1. KLiClI [R3m]: PBE+D3 energy of formation -1.8 eV/atom
2. tetragonal Mg2CdP2 [P-4m2, tetragonal]: DFT-PBEsol energy of formation -0.4 eV/atom
3. monoclinic GeSnO4 [P21/m, monoclinic]: MACE-MPA-0 (machine-learned potential) (remark: doubtful) energy of formation -1.7 eV/atom
4. orthorhombic Sc2GaN3 [Immm, orthorhombic]: DFT-PBE energy of formation -1.2 eV/atom
5. trigonal CdNiS2 [P3m1, trigonal]: DFT-PBE energy of formation -0.3 eV/atom
6. rhombohedral MnRuO3 [R3c, rhombohedral]: DFT-PBE energy of formation -1.2 eV/atom
7. NiFe [P-6m2]: DFT-r2SCAN (remark: doubtful: it includes the strain energy of another functional's geometry) energy of formation 0.0 eV/atom
8. Ba6PNBi2 [P-3m1], 1 + 1 superlattice: DFT-PBE energy of formation -0.8 eV/atom
9. orthorhombic Ir2Pd3 [Immm, orthorhombic]: DFT-PBEsol energy of formation 0.1 eV/atom
10. NbTiGe2 [Pmmm]: DFT-PBEsol energy of formation -0.4 eV/atom
11. orthorhombic WReP2 [Pmm2, orthorhombic]: revPBE (remark: doubtful: it includes the strain energy of another functional's geometry) energy of formation -0.2 eV/atom
12. HfSn3Se4S4 [R3m], 1 + 1 superlattice: DFT-r2SCAN energy of formation -0.7 eV/atom
13. orthorhombic indium(I) iodide (InI) [Cmcm, orthorhombic]: DFT-PBEsol energy of formation -0.6 eV/atom; vs experimental value: formation enthalpy -116.3 kJ/mol (298 K)
14. cubic triniobium tin: DFT-PBEsol energy of formation -0.2 eV/atom; vs experimental value: NbSn0.3333 (alloy, Pm-3n): formation enthalpy -0.1678 eV/atom (298 K, Knudsen effusion mass spectrometry at high temperature)
15. rhombohedral Al2LaYO6 [R-3, rhombohedral], 2 + 2 superlattice: MACE-MPA-0 (machine-learned potential) energy of formation -3.4 eV/atom
16. rhombohedral Bi2ScFeO6 [R3, rhombohedral], 1 + 1 superlattice: DFT-PBE energy of formation -1.7 eV/atom